Calculated properties

According to GGA-PBEsol, Sn5Ru6P [#71] has a mean atomic volume of 15.7 Å3/atom.
At the GGA-PBEsol level, AlGa3N3P [#160] shows a mean atomic volume of 13.1 Å3/atom.
At the r2SCAN+D3(BJ) level, S (sulfur) [#136] (remark: doubtful: the k-mesh, or the interpolation on it, may be too coarse) shows a mean atomic volume of 23.0 Å3/atom. Experimentally, S (Fddd) has a volume of 25.76 Å³/atom (298 K, diffraction).
At the rev-vdW-DF2 level, GaSb3S3Te3 [#6] (-0.5% uniaxial strain along [010]) shows a mean atomic volume of 27.5 Å3/atom.
According to r²SCAN, Sr2SH2 [I4/mmm] has a mean atomic volume of 19.0 Å3/atom.
According to r2SCAN+rVV10, Hf3SSe2Te3 [#156] has a mean atomic volume of 27.4 Å3/atom.
According to MACE-MPA-0+D3(BJ) (machine-learned potential), CH4N2O [#14] has a mean atomic volume of 9.6 Å3/atom.
According to rVV10, matlockite-type bismuth oxide iodide has a mean atomic volume of 25.4 Å3/atom. In the lab, it shows a volume of 24.34 Å³/atom (295 K, diffraction).
According to GGA-PBEsol, Ge2Se3 [C2/c] has a mean atomic volume of 22.8 Å3/atom.
According to HSE06+D3, In3Ga5Se5S3 [P3m1] (at 2 GPa) has a mean atomic volume of 24.0 Å3/atom.
According to r²SCAN, Sn2BiNi4Sb [#139] has a mean atomic volume of 18.3 Å3/atom.
According to rMS-RPBEl, Ag3Ni [#139] has a mean atomic volume of 15.5 Å3/atom.
At the GAM level, TiSi3NbC5 [#156] (-1% uniaxial strain along [0001]) shows a mean atomic volume of 11.5 Å3/atom.
At the rev-vdW-DF2 level, h-boron nitride (+1% uniaxial strain along [1-100]) shows a mean atomic volume of 9.0 Å3/atom. When unstrained BN (P63/mmc) is measured, the volume is 9.04 Å³/atom (diffraction).
At the GGA-PBEsol level, LaCoGe [P4/nmm] (spins alternating (110) planes) shows a mean atomic volume of 19.8 Å3/atom. Measurements on LaCoGe (P4/nmm) find a volume of 20.60 Å³/atom (diffraction).
According to r2SCAN+SOC, TiCu2N2 [#164] has a mean atomic volume of 10.1 Å3/atom.
At the r2SCAN+D3(BJ) level, C6F4I2 [#14] (-2% biaxial strain in the (001) plane) shows a mean atomic volume of 17.6 Å3/atom. Measurements on unstrained C6F4I2 (P21/c) find a volume of 17.39 Å³/atom (180 K, diffraction).
At the WC level, SrB2O3F2 [#157] shows a mean atomic volume of 9.7 Å3/atom.
At the DFT-LDA level, Tl2HfCl4Br2 [C2/m] shows a mean atomic volume of 26.2 Å3/atom.
At the GFN1-xTB (tight binding) level, B6NP5 [#25] (+1.5% biaxial strain in the (001) plane) shows a mean atomic volume of 11.1 Å3/atom.
At the GGA-PBEsol level, In2GaAlSb4 [R3m] shows a mean atomic volume of 31.8 Å3/atom.
At the r²SCAN level, InAuAg2 [#123] shows a mean atomic volume of 18.4 Å3/atom.
According to r²SCAN, InPd2Sr [#51] (+1% biaxial strain in the (001) plane) has a mean atomic volume of 23.1 Å3/atom.
At the GGA-PBEsol level, AlCoFe2C [#123] (at 6 GPa) shows a mean atomic volume of 9.9 Å3/atom.
According to GGA-PBEsol, Ag5Au2 [I4/mmm] (-2% biaxial strain in the (100) plane) has a mean atomic volume of 16.4 Å3/atom.
At the WC level, Pd2MnGa [Fm-3m] shows a mean atomic volume of 14.3 Å3/atom.
According to GGA-PBEsol, Co2ZrP2 [#164] has a mean atomic volume of 13.7 Å3/atom.
According to HSE, ZnPb4S5 [#79] has a mean atomic volume of 25.0 Å3/atom.
According to r²SCAN, ZnMgSrF6 [#149] (-1% biaxial strain in the (0001) plane) has a mean atomic volume of 13.8 Å3/atom.
At the HSE level, InNiF3 [Pm-3m] shows a mean atomic volume of 13.9 Å3/atom.
According to SCAN+rVV10, ScRbSSe [#160] has a mean atomic volume of 25.6 Å3/atom.
At the MACE-MPA-0+D3(BJ) (machine-learned potential) level, SiP2O6F2 [P-3] shows a mean atomic volume of 12.5 Å3/atom.